Simulation summary

Formula & Symmetry & Case & Method & Remark & Result & experiment \\
\hline
CGe5Si10 & P3m1, trigonal & - & MACE-MPA-0 (machine-learned potential) & - & Hill-averaged shear modulus G_H 43.16 GPa; E_VRH 108.5 GPa; single-crystal elastic constant C11 135.4 GPa; single-crystal elastic constant C12 53.03 GPa; single-crystal elastic constant C13 32.15 GPa; single-crystal elastic constant C33 165.0 GPa & - \\
Sc2NbB6 & P6/mmm & - & WC & doubtful: it includes the strain energy of another functional's geometry & ΔH_f -1.01 eV atom⁻¹ & - \\
BrI3Sn & Pmn21, orthorhombic & - & TM & - & calculated smallest valence-to-conduction band gap at the same k-point 2.127 eV & - \\
C4H10Br2AuN10 & P-1, triclinic & - & r2SCAN+D3(BJ) & - & density ρ 2.975 g/cm³; mean nearest-neighbour distance 1.297 Å; unit cell dimension a 5.261 Å; b lattice parameter 6.777 Å; lattice constant c 9.148 Å; mean bond length between the Au site and its 2 nearest neighbours 2.059 Å & - \\
BrCsO3U & P21/m, monoclinic & +2% strain applied along the [010] axis & PBEsol & - & lowest zone-centre optic mode frequency (negative when imaginary) 26.85 1/cm; mean electronic dielectric constant ε_∞ 3.800; zero-frequency electronic refractive index (directional average) 1.949 & - \\
CdI2-type S2Si & - & - & r2SCAN+D3(BJ) & - & V/N 18.0 A^3/atom & S2Si (I-42d): volume = 21.34 Å³/atom (diffraction) \\
AmClO & P4/nmm, tetragonal & +2.25% strain applied along the [110] axis & r2SCAN & - & magnetic moment per atom 2.00 μB per atom & - \\
CsBrF6 & R-3m & - & r2SCAN & - & single-crystal elastic constant C33 22.29 GPa; single-crystal elastic constant C44 7.06 GPa; VRH Poisson's ratio 0.315; longitudinal sound velocity v_l (polycrystalline) 2.439 km s⁻¹; v_t (polycrystal) 1.267 km s⁻¹; Debye temperature from elastic constants 159.9 K & - \\
InTa3Bi5 & P6/mmm & -1% biaxial strain in the (10-10) plane & MGGAC & - & D(E) averaged from about 0.2 eV below to about 0.2 eV above E_F 0.522 states/eV per atom & - \\
Al4CuMn3 & Pmmm, orthorhombic & (001)-plane biaxial strain: -2.4% & SevenNet-l3i5 (machine-learned potential) & - & E_strained − E_unstrained 13.70 meV per atom; ⟨σ_∥⟩ (tension positive) -7.691 GPa & - \\
Ga3PdSr2 & P63/mmc, hexagonal & - & PBEsol & - & ΔH_f -0.57 eV atom⁻¹ & - \\
C10H8BCl2N2 & P-1, triclinic & - & r2SCAN+D3(BJ) & doubtful: the gap is so narrow that the bands may be crossed or inverted & calculated band gap E_g 0.13 eV & - \\
FeIr3 & Pm-3m, cubic & +1.6% uniaxial deformation along [001], cell otherwise fixed & BEEF-vdW & - & magnetic moment per atom 0.00 μB per atom & - \\
C4H12Cl2CoN20 & P4nc & at 16 GPa & PET-OMat-S (machine-learned potential) & without LO-TO splitting & highest phonon wavenumber at q = 0 (without LO–TO splitting) 3508 1/cm & - \\
CuMgRhZr & P-42m, tetragonal & - & MS-PBEl & doubtful: it includes the strain energy of another functional's geometry & ΔH_f -0.42 eV atom⁻¹ & - \\
Ta3Co2Mo4 & P-3m1 & - & HSE06 & - & D(E) averaged from about 0.2 eV below to about 0.2 eV above E_F 0.639 states/eV per atom; degree of spin polarisation around E_F 22.26 %; maximum site-projected spin moment 2.151 Bohr magnetons & - \\
PbZn3SSe3 & Pmm2 & +1% uniaxial strain along [010] & r2SCAN & - & V/N 25.2 A^3/atom & - \\
RhCu3Ag2 & Amm2 & - & r2SCAN & - & density ρ 10.18 g/cm³; mean nearest-neighbour distance 2.599 Å; unit cell dimension a 4.424 Å; b lattice parameter 7.954 Å; lattice constant c 4.722 Å; mean bond length between the Cu site and its 12 nearest neighbours 2.690 Å & - \\
Br2O4Pb2SnTe & Amm2, orthorhombic & (100)-plane biaxial strain: -2.4% & PBEsol & - & m_h* (harmonic average over directions) 0.851 m_e; E_strained − E_unstrained 7.701 meV per atom; ⟨σ_∥⟩ (tension positive) -2.778 GPa & - \\
ordered Hf0.5Ti0.5ZrO & P1, triclinic & - & PBEsol & - & D(E) averaged from about 0.4 eV below to about 0.4 eV above E_F 0.406 states/eV per atom & - \\
CoNi6Pd5 & Pmm2, orthorhombic & - & MACE-MPA-0 (machine-learned potential) & - & V/N 13.0 A^3/atom & - \\
CdGeMn & P4/nmm, tetragonal & lattice fixed to that of CdMnSi & HSE06 & doubtful & maximum site-projected spin moment 4.240 Bohr magnetons & - \\
Ir2Nb3Ti3 & Pmm2, orthorhombic & - & PET-OMat-S (machine-learned potential) & - & Hill-averaged shear modulus G_H 70.48 GPa; E_VRH 188.4 GPa; VRH Poisson's ratio 0.336; longitudinal sound velocity v_l (polycrystalline) 5.322 km s⁻¹; v_t (polycrystal) 2.643 km s⁻¹; Debye temperature from elastic constants 346.2 K & - \\
SbB3N4 & Amm2 & - & PBEsol & - & V/N 11.9 A^3/atom & - \\